{"formula": "Mg2Rh4AlSi", "sg": "P4/mmm", "xc": "PBEsol+DMFT", "largest lasting moment of a d shell in the paramagnet [μB]": 0.033, "largest instantaneous moment of a d shell [μB]": 1.077, "mass enhancement of the quasiparticles": 1.087}
{"formula": "ScGaN2", "sg": "R-3m", "case": "+2% [0001] uniaxial strain, lateral dimensions fixed", "xc": "DFT (PBEsol)", "calculated band gap [eV]": 1.35}
{"formula": "FrCs4HBr4", "sg": "I4/m", "case": "+1.5% [100] uniaxial strain", "xc": "r2SCAN meta-GGA", "remark": "without LO-TO splitting", "highest zone-center phonon [cm-1]": 399}
{"formula": "Pb3Bi2Se6", "sg": "R-3m", "xc": "rVV10", "calculated smallest direct gap [eV]": 0.347}
{"formula": "Hf2SSe3", "sg": "P-1", "xc": "HSE06 hybrid DFT", "calculated band gap [eV]": 1.18, "experiment": "Hf2SSe3 (alloy, P-3m1): band gap = 1.35 eV (300 K, optical absorption edge)"}
{"formula": "C11b HfPd2", "xc": "r2SCAN meta-GGA", "density of states within about 0.2 eV of the Fermi level [states/eV per atom]": 0.570, "mean Fermi velocity [10⁵ m/s]": 4.330}
{"formula": "Ca2Li2HfSe5", "sg": "C2/m", "xc": "r2SCAN+D3(BJ)", "calculated band gap [eV]": 0.86}
{"formula": "PtIn2", "sg": "I4/mcm", "xc": "N12", "volume [Å³/atom]": 20.2, "experiment": "PtIn2 (Fm-3m): volume = 21.48 Å³/atom (diffraction)"}
{"formula": "C2HgN2S2", "sg": "C2/m", "case": "at 1 GPa", "xc": "HSE06+D3", "lowest optical phonon at the zone centre (negative if imaginary) [cm⁻¹]": 15.84}
{"formula": "Zr2MnCo6Sn3", "sg": "Immm", "xc": "HSE06 hybrid DFT", "density of states within about 0.4 eV of the Fermi level [states/eV per atom]": 0.441, "spin polarisation near the Fermi level [%]": -43.14, "largest spin moment on one atom [μB]": 4.082}
{"formula": "Na2BeGeSe3S", "sg": "P1", "case": "ε_biax = +0.75% in the (001) plane", "xc": "DFT (PBEsol)", "calculated smallest direct gap [eV]": 2.123}
{"formula": "Ti2MoTe6", "sg": "C2/m", "xc": "PBEsol+DMFT", "largest lasting moment of a d shell in the paramagnet [μB]": 0.684, "largest instantaneous moment of a d shell [μB]": 1.939, "mass enhancement of the quasiparticles": 1.343}
{"formula": "TiAg4Al", "sg": "Cmmm", "xc": "EAM (force field)", "remark": "without LO-TO splitting", "highest zone-center phonon [cm-1]": 219}
{"formula": "BaTiP2S8", "sg": "P-3", "xc": "MGGAC", "calculated smallest direct gap [eV]": 1.243}
{"formula": "PdPtSn4", "sg": "P4/mmm", "xc": "DFT (PBEsol)", "resistivity at 300 K [μΩ cm]": 12.3}
{"formula": "In3AlSbN3", "sg": "Pmm2", "xc": "r2SCAN meta-GGA", "remark": "without LO-TO splitting", "highest zone-center phonon [cm-1]": 566}
{"formula": "SrGa4O7", "sg": "C2/c", "case": "-0.75% [010] uniaxial strain", "xc": "CHGNet 0.3.0 (machine-learned potential)", "energy relative to the unstrained cell [meV/atom]": 0.235, "uniaxial stress, positive in tension [GPa]": -0.671}
{"formula": "YSc2InN", "sg": "P4/mmm", "case": "+0.75% uniaxial strain along [110]", "xc": "r2SCAN meta-GGA", "remark": "without LO-TO splitting", "highest zone-center phonon [cm-1]": 473}
{"formula": "Sn3Ge2S10", "sg": "P-3m1", "case": "ε_biax = -2.4% in the (0001) plane", "xc": "vdW-DF3-opt1", "energy relative to the unstrained cell [meV/atom]": 12.91, "mean in-plane stress, positive in tension [GPa]": -4.139}
{"formula": "In7NP6", "sg": "R3m", "xc": "r2SCAN meta-GGA", "remark": "without LO-TO splitting", "highest zone-center phonon [cm-1]": 507}
{"formula": "Ti2Pb", "sg": "P63/mmc", "xc": "PET-OMat-S (machine-learned potential)", "shear modulus (Hill average) [GPa]": 42.23, "Young's modulus (Hill average) [GPa]": 111.1, "elastic constant C11 [GPa]": 160.8, "elastic constant C12 [GPa]": 106.2, "elastic constant C13 [GPa]": 33.10, "elastic constant C33 [GPa]": 235.2}
{"formula": "BiSBr", "sg": "P2_1/m", "xc": "MACE-MPA-0+D3(BJ) (machine-learned potential)", "volume [Å³/atom]": 30.4, "experiment": "BiSBr (Pnma): volume = 26.00 Å³/atom (diffraction)"}
{"formula": "AlGa3Se6", "sg": "P1", "case": "keeping the AlGa3S6 lattice", "xc": "PET-OMAD-S (machine-learned potential)", "lowest optical phonon at the zone centre (negative if imaginary) [cm⁻¹]": 52.04}
{"formula": "NaTbO2", "sg": "I41/amd", "case": "-0.5% biaxial strain in the (001) plane", "xc": "DFT (PBEsol)", "magnetic moment [μB/atom]": 1.50}
{"formula": "BiSb3Te4Br4", "sg": "Cm", "xc": "HSE06+D3(BJ)", "formation energy [eV/atom]": -0.45}
{"formula": "VGeSi", "sg": "I4mm", "xc": "PET-OMAD-S (machine-learned potential)", "bulk modulus [GPa]": 158}
{"formula": "Pt5Se6Te4", "sg": "P3m1", "case": "at 1 GPa", "xc": "BEEF-vdW", "density of states within about 0.4 eV of the Fermi level [states/eV per atom]": 0.362}
{"formula": "V4GaGeC2", "sg": "P-6m2", "xc": "r2SCAN meta-GGA", "density of states within about 0.2 eV of the Fermi level [states/eV per atom]": 0.501}
{"formula": "Ba2Ta2O7", "sg": "Imma", "xc": "r2SCAN meta-GGA", "lattice constant a [Å]": 7.647, "lattice constant b [Å]": 10.70, "lattice constant c [Å]": 7.972, "density [g/cm³]": 7.624, "mean distance to the nearest neighbour [Å]": 2.081, "shortest distance from Ta to its first shell of neighbours [Å]": 1.933}
{"formula": "B4N2PAs", "sg": "R3m", "xc": "DFT (PBEsol)", "volume [Å³/atom]": 9.1}
{"formula": "CuAgCdGeS2Te2", "sg": "P1", "xc": "HSE06 hybrid DFT", "mean distance from Ag to its 2 nearest neighbours [Å]": 2.550}
{"formula": "L12 TaCo3", "sg": "Pm-3m", "case": "-0.75% biaxial strain in the (001) plane", "xc": "PET-MAD-S 1.6 (machine-learned potential)", "remark": "without LO-TO splitting", "highest zone-center phonon [cm-1]": 269}